Calculated properties

- antifluorite Mg2Si: r²SCAN mass density 2.01 g/cm³, energy above the lowest-energy combination of other phases -87 meV/atom, cohesive energy (E_coh) 2.90 eV atom⁻¹ [measured: density = 1.99 g/cm³ (300 K)]
- AlMoFe2 in Fm-3m: r²SCAN K0 158 GPa
- MgSrF4 in C2/c: r²SCAN volume 13.7 Å^3/atom [measured: MgSrF4 (P21): volume = 13.20 Å³/atom (150 K, diffraction)]
- V4BaO9 in P2/c: r2SCAN+DMFT at 600 K minimum of the magnetic-ion character at the VBM and at the CBM (DMFT, 0 if gapless or if the gap is set by a wide band) 48 %
- Sn3KAs3 in Pnma: r2SCAN+rVV10 formation energy per atom -0.32 eV atom⁻¹
- Co3In2O8 in C2/m: r²SCAN K0 203 GPa
- MoYC2 in Pnma, (100) facet: r²SCAN work function 4.09 eV
- columbite-type V2NiO6: HSE06 volume 9.8 Å^3/atom [measured: V2NiO6 (P-1): volume = 10.88 Å³/atom (diffraction)]
- RhMn3As4 in Pm: r²SCAN volume 15.7 Å^3/atom
- Cd5TeSe4 in P3m1, (10-10) facet: r²SCAN γ_surf 0.29 J m⁻²
- Nb5Sr2O9 in P4/mmm: r²SCAN net spin moment 0.00 Bohr magnetons per atom
- Zr5HfN6 in P6_3/mcm, (11-21) facet: PBEsol γ_surf 2.36 J m⁻²
- ZnCu2Se2S in Cmc2_1, (010) facet: r²SCAN γ_surf 0.43 J m⁻²
- SnGaNi6 in P4/mmm: r²SCAN volume 11.8 Å^3/atom
- ilmenite-type MnMgO3: r2SCAN+U maximum magnetic moment on an individual atom 2.64 μ_B, saturation magnetic polarisation Js 0.72 T, E(lowest non-FM order) − E(FM) 2 meV per magnetic atom [measured: ordered moment = 2.527 μB (for Mn, 3 K, powder neutron diffraction)]
- AgCo2La2 in Cmmm: r²SCAN formation energy per atom -0.09 eV atom⁻¹
- Mo3MgS4 in P-1: TASK calculated min. direct gap minus Eg (TASK mGGA) 0.10 eV
- Mg2SrP2 in P-3m1: the RPA on formation and cohesion (on r2SCAN's orbitals) RPA atomization energy per atom 3.36 eV atom⁻¹, RPA-calculated E_form -1.17 eV atom⁻¹
- CaNi5 in P6/mmm, (21-31) surface: r²SCAN γ_surf 1.84 J m⁻²
- cyclodecasulfur (S) in C2/c: r2SCAN+rVV10 formation energy per atom 0.03 eV atom⁻¹ [measured: S (monoclinic, P21/c): formation enthalpy = 0.00311 eV/atom (298 K, relative to rhombic S)]
- Tutton salt Cs2Cu(SO4)2·6H2O: r2SCAN+U+rVV10 G-modulus 9 GPa, elastic modulus 25 GPa
- calcite-type MgCO3: r²SCAN volume 9.3 Å^3/atom [measured: volume = 9.32 Å³/atom (diffraction)]
- ZnK2O2 in Ibam: r²SCAN G-modulus 15 GPa, elastic modulus 40 GPa
- YK3F6 in P2_1/c: r²SCAN formation energy per atom -3.59 eV atom⁻¹